Formula; Space group; System; Method; Remark; Result; measured
Y2GaSn2; C2/m; -; DFT-PBEsol; -; "DOS within ~0.4 eV of EF 0.517 states/eV per atom; G_Hill 33.75 GPa; Young's modulus (Voigt–Reuss–Hill average) 87.15 GPa; Poisson's ratio (Hill) 0.291; vL (polycrystal) 4.190 km s⁻¹; polycrystalline transverse sound velocity 2.275 km s⁻¹"; -
Cd2Hg2STe3; Pmm2; neutral missing Hg atom (VHg) (next to 4 Te), 32-atom host supercell, chemical potentials taken from the elemental phases; hybrid DFT (HSE06); doubtful: it includes the strain energy of another functional's geometry; ΔEf 2.28 eV; -
ZrCuGe; P4/nmm; (001) surface, 6.7 Å film; DFT-PBEsol; -; DOS within ~0.2 eV of EF 0.902 states/eV per atom; -
Nb2WMo4; R3m; Mn at the Mo position (MnMo) (next to 4 Mo and 4 Nb), substitution level 1/16; BEEF-vdW; doubtful: it includes the strain energy of another functional's geometry; energy of substitution 0.48 eV; -
Cd4ZnS4Se; Imm2; (0 1 0) face, 6.1 Å thick layer; DFT-PBEsol; -; IP 5.65 eV; -
Mg2AgGaSe4; I-42m; (1 0 0) face, 8.9 Å thick layer; hybrid DFT (HSE06); -; calculated VBM–CBM gap 1.96 eV; -
In3P2As; Pmn2_1; -; DFT (r2SCAN); -; orientationally averaged effective hole mass (harmonic average) 0.128 mₑ; -
Ta3Al; Cmcm; -; DFT-PBEsol; -; atomic volume 17.0 Å³/atom; -
anti-CdI2-type Ta2C; -; Zn at the Ta position (ZnTa), substitution level 1/18; r²SCAN+SOC; -; DOS within ~0.4 eV of EF 0.259 states/eV per atom; -
Mg3CdZn3O7; Cm; neutral Cd antisite on the Mg site (CdMg) (site 1 of 3), 28-atom host supercell, chemical potentials taken from the elemental phases; hybrid DFT (HSE06); doubtful: it includes the strain energy of another functional's geometry; ΔEf 3.60 eV; -
YGa4; Imma; -; PET-OMat-S (machine-learned potential); -; atomic volume 19.3 Å³/atom; -
ordered CdSe0.8Te0.2; I-4; (1 0 0) face, 9.7 Å thick layer; hybrid DFT (HSE06); -; calculated minimum direct band gap 1.839 eV; CdSe0.8Te0.2 (alloy, P63mc): band gap = 1.56 eV (film, optical absorption)
In3Au4Sb3Bi2; Cm; Ge at the Bi position (GeBi) (next to 4 Au and 6 Sb), substitution level 1/6; DFT-PBEsol; -; DOS within ~0.4 eV of EF 0.373 states/eV per atom; -
Ta2Si; I4/mcm; Al at the Ta position (AlTa), substitution level 1/16; DFT (r2SCAN); -; DOS within ~0.4 eV of EF 0.511 states/eV per atom; -
MgSc4PtCu2; R-3m; neutral missing Cu atom (VCu), periodic cell with 32 atoms; DFT (r2SCAN); -; DOS within ~0.4 eV of EF 0.751 states/eV per atom; -
Ag7In6; R-3m; -; MACE-MPA-0 (machine-learned potential); -; atomic volume 21.5 Å³/atom; -
stannite Cu2ZnGeS4; I-42m; -; r²SCAN+rVV10; -; "calculated largest energy gap near the Fermi level 0.769 eV; calculated occupied-unoccupied gap 0.769 eV"; band gap = 2.25 eV (stannite, 300 K, direct)
Ta4W5; P-3m1; (10-10) face, 7.8 Å thick layer; hybrid DFT (HSE06); -; work function φ 4.08 eV; -
Ru3Sn7; Im-3m; Sb at the Sn position (SbSn) (4-fold site), substitution level 1/28; DFT (r2SCAN); -; energy of substitution -0.21 eV; -
TaNbMoAl9; Cm; neutral Nb antisite on the Al site (NbAl) (next to 8 Al, 2 Mo and 2 Ta), periodic cell with 36 atoms; HISS; -; "DOS within ~0.4 eV of EF 0.177 states/eV per atom; DOS spin polarization near EF -2.10 %; net spin magnetisation per cell 0.984 Bohr magnetons; highest spin magnetic moment among all atomic sites 0.488 Bohr magnetons"; -
SrCa6Mg2; P4/mmm; neutral missing Sr atom (VSr), periodic cell with 36 atoms; DFT-PBEsol; -; DOS within ~0.4 eV of EF 1.143 states/eV per atom; -
ordered Sn0.125Si0.875C; C2; -; hybrid DFT (HSE06); -; "a-axis length 9.890 Å; unit cell dimension b 4.436 Å; c lattice constant 8.857 Å"; -
Hf2CN4; P-3m1; (11-20) surface, 8.8 Å film; WC; -; CBM depth below vacuum 3.02 eV; -
Au4Cu; I4/mmm; (1 0 1) face, 8.5 Å thick layer; EAM (force field); -; surface energy per unit area 1.25 J/m^2; Cu0.2Au0.8 (alloy): mean surface energy = 1.14 J/m² (1123 K)
MgCdHgS3; -; film, in (010) orientation,, thickness ≈ 8 Å, indexed as {100} in the underlying tetragonal cell; PBEsol+D3; -; calculated VBM–CBM gap 1.56 eV; -
Sc2NiAl4Si2; -; film, in (001) orientation,, about 9 Å thick, orientation given in the ordered crystal's axes, with magnesium in place of the outermost scandium; DFT (LDA); -; calculated VBM–CBM gap 0.00 eV; -
KUF6; R-3; (11-20) face, 3.8 Å thick layer; DFT (r2SCAN); -; IP 6.74 eV; -
LaBiO2Te; I4mm; neutral Bi antisite on the La site (BiLa), 25-atom host supercell, chemical potentials taken from the elemental phases; DFT (LDA); doubtful: it includes the strain energy of another functional's geometry; ΔEf 5.26 eV; -
SrRh2B2; Fddd; -; DFT (r2SCAN); -; "a-axis length 6.033 Å; unit cell dimension b 9.396 Å; c lattice constant 10.64 Å"; a = 10.672 Å (on the paper's own axes)
anti-CdI2-type Ti2O; P-3m1; -; DFT-PBEsol; -; DOS within ~0.4 eV of EF 0.430 states/eV per atom; -
SrCa4Mg; P4/mmm; (1 0 1) face, 11.6 Å thick layer; PET-MAD-S 1.6 (machine-learned potential); -; surface energy per unit area 0.58 J/m^2; -
Ca3Ir4Sn4; I-42m; Cd at the Sn position (CdSn), substitution level 1/12; MACE-MPA-0 (machine-learned potential); -; energy of substitution 1.18 eV; -